Computed values

When zinc aluminate spinel (space group No. 227) (-2.25% [110] uniaxial strain) is calculated with PET-OMAD-S (machine-learned potential), the volume is 9.4 A^3/atom. In experiments on unstrained ZnAl2O4 (Fd-3m), the volume is 9.44 Å³/atom (diffraction).
We ran r2SCAN+rVV10 on MAX-phase V$_{2}$GaC and found that its volume is 11.7 A^3/atom.
We ran rVV10 on trigonal InGa$_{3}$Te$_{3}$Se (space group No. 156) (-1.5% equibiaxial strain in (0001)) and found that its volume is 30.9 A^3/atom.
When rhombohedral Ti$_{2}$AlC (space group No. 160) is calculated with rev-vdW-DF2, the volume is 13.9 A^3/atom.
When Zr4PtAu (space group P4/mmm) is calculated with r2SCAN, the volume is 20.6 A^3/atom.
When orthorhombic CsK$_{4}$Cl$_{5}$ (space group No. 71) is calculated with PET-OMat-S (machine-learned potential), the volume is 35.1 A^3/atom.
We ran PET-MAD-S 1.6+D3(BJ) (machine-learned potential) on HfZr3S8 (space group Pm) and found that its volume is 22.9 A^3/atom.
We ran HSE06 on orthorhombic Al$_{5}$N$_{4}$As (space group No. 44) and found that its volume is 12.1 A^3/atom.
We ran LDA on orthorhombic nickel monoaluminide (space group No. 63) and found that its volume is 11.7 A^3/atom. Experimentally, NiAl (Pm-3m) has a volume of 11.96 Å³/atom (diffraction).
When SrSnP (space group P21/m) is calculated with HSE06, the volume is 28.1 A^3/atom.
When hexagonal ScZrSnC (space group No. 187) is calculated with r2SCAN+SOC, the volume is 18.1 A^3/atom.
When wurtzite boron phosphide (space group No. 186) (+0.8% [0001] uniaxial strain) is calculated with LDA, the volume is 11.4 A^3/atom. As measured, unstrained BP (F-43m) has a volume of 11.68 Å³/atom (diffraction).